First-principles data

When Hg2GeSiBi4 (I-4) is calculated with HSE06 hybrid DFT, the density of states within about 0.2 eV of the Fermi level is 0.076 states/eV per atom.
We ran r2SCAN+SOC on trigonal In$_2$Ga$_4$N$_3$Sb$_3$ (#156) and found that its volume is 20.9 Å³/atom.
When rhombohedral Ba$_4$N$_2$HBr (#166) is calculated with PET-OMat-S (machine-learned potential) (remark: without LO-TO splitting), the highest zone-center phonon frequency is 627 cm-1.
We ran DFT (PBEsol) on orthorhombic Ti$_2$TaCu$_3$ (#47) (remark: doubtful) and found that its Drude plasma energy (mean over directions) is 5.969 eV.
We ran r2SCAN meta-GGA on tetragonal Mg$_3$Hg$_3$Zn$_2$O$_8$ (#99) and found that its density is 8.246 g/cm³, its mean distance to the nearest neighbour is 2.104 Å, its lattice constant a is 3.155 Å, its lattice constant c is 18.89 Å and its mean distance from the Hg site to its 6 nearest neighbours is 2.400 Å.
We ran HSE06 hybrid DFT on tetragonal KHI$_2$ (#140) (remark: without LO-TO splitting) and found that its highest zone-center phonon frequency is 687 cm-1.
We ran r2SCAN+rVV10 on orthorhombic HgZn$_3$STe$_3$ (#38) and found that its volume is 27.3 Å³/atom.
When C15 TiCo2 (Fd-3m) is calculated with TPSS, the density of states within about 0.2 eV of the Fermi level is 1.389 states/eV per atom.
When rhombohedral trinickel boride (#167) is calculated with HSE06 hybrid DFT, the elastic constant C33 is 264.2 GPa, the elastic constant C44 is 63.37 GPa, the Poisson's ratio (Hill average) is 0.382, the longitudinal speed of sound in a polycrystal is 5.888 km/s, the transverse speed of sound in a polycrystal is 2.576 km/s and the elastic Debye temperature is 405.3 K.
When AgCuZn2 (I4/mmm) is calculated with r2SCAN meta-GGA, the density of states within about 0.2 eV of the Fermi level is 0.243 states/eV per atom, the mean Fermi velocity is 14.07 10⁵ m/s, the Drude plasma energy (mean over directions) is 9.652 eV, the Drude plasma energy (in the basal plane) is 9.539 eV, the Drude plasma energy (along c) is 9.874 eV and the resistivity times mean free path, ρλ (mean over directions) is 7.633 10⁻¹⁶ Ω m².
We ran optB88-vdW on tetragonal W$_2$Mo$_2$Ge$_3$Si$_5$ (#99) and found that its volume is 14.6 Å³/atom.
We ran DFT (PBEsol) on tetragonal LuTiGa (#129) and found that its bulk modulus is 87 GPa.
When monoclinic CaMn$_2$Bi$_2$ (#11) is calculated with PBEsol+SOC (remark: not the ground state), the density of states within about 0.2 eV of the Fermi level is 0.682 states/eV per atom, the largest spin moment on one atom is 3.424 μB and the largest orbital moment on one atom, in size is 0.070 μB. Experimentally, CaMn2Bi2 (trigonal CaAl2Si2-type, P-3m1) has an ordered moment of 3.85 μB (for Mn, neutron diffraction).
We ran DFT-LDA on rhombohedral CdZnSn$_2$O$_6$ (#146) and found that its hole mass (harmonic mean over directions) is 2.658 m_e.
When orthorhombic La$_2$Zn$_3$Ge (#25) is calculated with PET-MAD-S 1.6 (machine-learned potential), the bulk modulus is 62 GPa.
When cubic Sr$_2$FeH$_6$ (#225) is calculated with DFT (PBEsol), the formation energy is -0.58 eV/atom.
We ran DFT (PBEsol) on tetragonal ZrAlGa$_2$ (#123) (lattice fixed to that of ZrZnGa$_2$) (remark: without LO-TO splitting) and found that its highest zone-center phonon frequency is 312 cm-1.
When NbZr4Zn3 (P4/mmm) is calculated with DFT (PBEsol), the density is 7.394 g/cm³, the mean distance to the nearest neighbour is 2.876 Å, the lattice constant a is 3.369 Å, the lattice constant c is 12.94 Å and the mean distance from the Nb site to its 12 nearest neighbours is 3.035 Å.
We ran r2SCAN meta-GGA on monoclinic Y$_2$ScZrP$_4$ (#10) and found that its electron-phonon coupling constant λ is 0.215 and its electrons' mean free path at 300 K is 14.15 nm.
When BaOsO3 (Pm-3m) (at 4 GPa) is calculated with HSE06 hybrid DFT, the calculated band gap is 0.00 eV. Experiment gives BaOsO3 (Pm-3m) at ambient pressure a band gap of 0 eV (a metal, no gap).
We ran DFT (PBEsol) on L21 MnFe$_2$Si (+0.75% strain applied along the [001] axis) and found that its volume is 10.5 Å³/atom. Experiment gives unstrained MnFe2Si (Fm-3m) a volume of 10.92 Å³/atom (diffraction).
When trigonal BiTeF (#156) (+0.8% strain applied along the [11$\bar{2}$0] axis) is calculated with SevenNet-0+D3(BJ) (machine-learned potential) (remark: doubtful: it relaxed to a cell whose proportions differ from the given one's by over 8%), the energy relative to the unstrained cell is 0.137 meV/atom and the uniaxial stress, positive in tension is 0.219 GPa.
When rhombohedral cadmium selenide (#160) (-2% strain applied along the [1$\bar{1}$00] axis) is calculated with HSE06 hybrid DFT (remark: without LO-TO splitting), the highest zone-center phonon frequency is 200 cm-1.
We ran DFT-LDA on monoclinic Ag$_3$InGa$_2$O$_6$ (#12) and found that its energy of mixing from AgInO2 and AgGaO2 in the R-3m structure is 11.91 meV/atom.